{"formula": "Al₄GaP₅", "sg": "Imm2", "xc": "PET-MAD-S 1.6 (machine-learned potential)", "atomic volume [Å3/atom]": 20.5}
{"formula": "CKN", "sg": "Cc", "xc": "r²SCAN", "calculated energy gap [eV]": 5.96}
{"formula": "AgCd₂InS₄", "sg": "I-42m", "xc": "GGA-PBEsol", "incompressibility [GPa]": 62}
{"formula": "Pb₃S₄Zn", "sg": "Amm2", "xc": "MACE-MPA-0 (machine-learned potential)", "atomic volume [Å3/atom]": 26.0}
{"formula": "cubic GaN", "xc": "r²SCAN", "atomic volume [Å3/atom]": 11.4, "expt.": "GaN (P63mc): volume 11.52 Å³/atom (diffraction)"}
{"formula": "Co₄Ge₇Sn", "sg": "P-43m", "xc": "HSE", "calculated energy gap [eV]": 0.00}
{"formula": "MoP₃TaV", "sg": "Cm", "xc": "HSE", "calculated energy gap [eV]": 0.00}
{"formula": "Hf2Zr2CN3", "sg": "Pmm2", "xc": "HSE", "calculated energy gap [eV]": 0.00}
{"formula": "CsO₃RbSn₂", "sg": "C2", "xc": "GGA-PBEsol", "enthalpy of formation [eV/atom]": -1.46}
{"formula": "NbW", "sg": "Cmmm", "xc": "GGA-PBEsol", "atomic volume [Å3/atom]": 16.4}
{"formula": "ScInCO", "sg": "R-3m", "xc": "r²SCAN", "enthalpy of formation [eV/atom]": -1.29}
{"formula": "Sc4Ru", "sg": "I4/m", "xc": "r2SCAN+SOC", "near-Fermi-level density of states (DOS, window half-width ≈ 0.2 eV) [states/eV per atom]": 1.014}
{"formula": "H₂Se₃TeY₂", "sg": "Pm", "xc": "HSE06+D3", "D_calc [g/cm^3]": 4.337, "mean nearest-neighbour distance [Å]": 2.185, "a-axis length [Å]": 5.874, "b-axis lattice constant [Å]": 4.198, "unit-cell parameter c [Å]": 8.454, "lattice parameter β (conventional cell) [degrees]": 91.06}
{"formula": "CaCl₂", "sg": "P-3m1", "xc": "PET-OMat-S+D3(BJ) (machine-learned potential)", "atomic volume [Å3/atom]": 27.4, "expt.": "CaCl2 (Pnnm): volume 28.09 Å³/atom (diffraction)"}
{"formula": "Cd3Be2SSe4", "sg": "R3m", "xc": "HISS", "calculated energy gap [eV]": 2.34}
{"formula": "Cu₄Pd", "sg": "I4/m", "case": "ε_[001] = +0.75%, uniaxial", "xc": "vdW-DF-C09", "atomic volume [Å3/atom]": 12.0, "expt.": "unstrained Cu4Pd (P42/m): volume 12.44 Å³/atom (diffraction)"}
{"formula": "AtCl₂Li₃", "sg": "Imm2", "case": "(001) biaxial strain, ε = -1.2%", "xc": "PET-MAD-S 1.6 (machine-learned potential)", "atomic volume [Å3/atom]": 24.7}
{"formula": "InSn", "sg": "P4/mmm", "case": "at 1 GPa", "xc": "GGA-PBEsol", "lowest zone-centre optic mode frequency (negative when imaginary) [cm⁻¹]": 25.56}
{"formula": "Mg₂S₃SeZn₂", "sg": "R3m", "xc": "HSE", "calculated E_g^dir [eV]": 2.897}
{"formula": "cubic InN", "case": "(110) biaxial strain, ε = -1.5%", "xc": "SevenNet-l3i5 (machine-learned potential)", "remark": "without LO-TO splitting", "highest Γ-point phonon frequency [cm⁻¹]": 442, "expt.": "InN (F-43m): highest zone-centre phonon 457 cm⁻¹ (film, Raman scattering)"}
{"formula": "Cu10InSn", "sg": "C2/m", "xc": "DFT-LDA", "calculated energy gap [eV]": 0.00}
{"formula": "CGaHf₂", "sg": "R-3m", "xc": "r2SCAN+rVV10", "near-Fermi-level density of states (DOS, window half-width ≈ 0.2 eV) [states/eV per atom]": 0.251, "⟨v_F⟩ [10⁵ m/s]": 6.721}
{"formula": "MgO₅Zn₄", "sg": "I4/mmm", "case": "(100) biaxial strain, ε = +0.75%", "xc": "HSE", "calculated energy gap [eV]": 2.96, "expt.": "Zn0.8Mg0.2O (alloy, wurtzite, P63mc): optical gap 3.75 eV (film, 300 K, nominal composition, Mg fraction 0.1725 by EDX, Tauc plot of absorption)"}
{"formula": "MgZnIn", "sg": "F-43m", "xc": "r²SCAN", "atomic volume [Å3/atom]": 21.6}